DFT results

1. NaNbS2 (space group P63/mmc): MACE-MPA-0 (machine-learned potential) volume 18.3 Å³/atom; vs experimental value: volume 17.81 Å³/atom (diffraction)
2. CoFe (space group No. 221): DFT (PBEsol) (remark: doubtful) volume 10.2 Å³/atom; vs experimental value: volume 11.66 Å³/atom (diffraction)
3. metallic silver (Ag): LAK volume 19.4 Å³/atom; vs experimental value: volume 17.06 Å³/atom (diffraction)
4. ScCuO<sub>2</sub> (space group No. 12): DFT (PBEsol) volume 12.6 Å³/atom; vs experimental value: ScCuO2 (P63/mmc): volume 12.79 Å³/atom (300 K, diffraction)